Crystal & Symmetry & Case & expt. & Method & Remark & Result \\
\hline
hexagonal magnesium diboride & - & - & resistivity = 8 μΩ cm (AlB2 type, 273 K), electron–phonon coupling constant = 0.89 (polycrystal, 87.7% dense, by McMillan's formula, McMillan formula with Tc = 39 K) & PBEsol & - & phonon-limited in-plane resistivity ρ$_{ab}$ at 300 K 5.902 μΩ cm; phonon-limited resistivity along the c axis at 300 K 5.432 μΩ cm; λ$_{ep}$ 0.592; electron mean free path at 300 K 19.53 nm \\
tetragonal ZrWIr$_{6}$ & P4/mmm, no. 123 & on the lattice of TaWIr6 & - & PBEsol & - & phonon-limited in-plane resistivity ρ$_{ab}$ at 300 K 8.239 μΩ cm; phonon-limited resistivity along the c axis at 300 K 8.118 μΩ cm; λ$_{ep}$ 0.222; electron mean free path at 300 K 17.94 nm \\
BaLaAg2Sb2 & P-3m1 & on the lattice of BaLaPd2Sb2 & - & PBEsol & - & phonon-limited in-plane resistivity ρ$_{ab}$ at 300 K 65.56 μΩ cm; phonon-limited resistivity along the c axis at 300 K 919.4 μΩ cm; λ$_{ep}$ 0.427; electron mean free path at 300 K 3.411 nm \\
hexagonal tantalum diboride & - & - & resistivity = 33 μΩ cm (AlB2 type), resistivity = 33 μΩ cm (298 K) & r2SCAN & doubtful: two programs disagree under PBEsol & phonon-limited in-plane resistivity ρ$_{ab}$ at 300 K 11.97 μΩ cm; phonon-limited resistivity along the c axis at 300 K 11.72 μΩ cm; λ$_{ep}$ 1.118 \\
tetragonal LiPdH & P4/mmm, no. 123 & - & - & PBEsol & - & phonon-limited in-plane resistivity ρ$_{ab}$ at 300 K 7.456 μΩ cm; phonon-limited resistivity along the c axis at 300 K 6.594 μΩ cm; λ$_{ep}$ 0.262; electron mean free path at 300 K 21.77 nm \\
tetragonal Pt$_{5}$Pd & P4/mmm, no. 123 & - & - & r2SCAN & - & phonon-limited in-plane resistivity ρ$_{ab}$ at 300 K 11.60 μΩ cm; phonon-limited resistivity along the c axis at 300 K 12.82 μΩ cm; λ$_{ep}$ 0.578; electron mean free path at 300 K 5.207 nm \\
AuCu2Zn & I4/mmm & - & - & r2SCAN & - & phonon-limited in-plane resistivity ρ$_{ab}$ at 300 K 4.047 μΩ cm; phonon-limited resistivity along the c axis at 300 K 4.223 μΩ cm; λ$_{ep}$ 0.270; electron mean free path at 300 K 19.49 nm \\
tetragonal ScTi$_{2}$Si$_{2}$ & P4/mbm, no. 127 & - & - & r2SCAN & - & phonon-limited in-plane resistivity ρ$_{ab}$ at 300 K 84.85 μΩ cm; phonon-limited resistivity along the c axis at 300 K 38.43 μΩ cm; λ$_{ep}$ 0.469; electron mean free path at 300 K 2.306 nm \\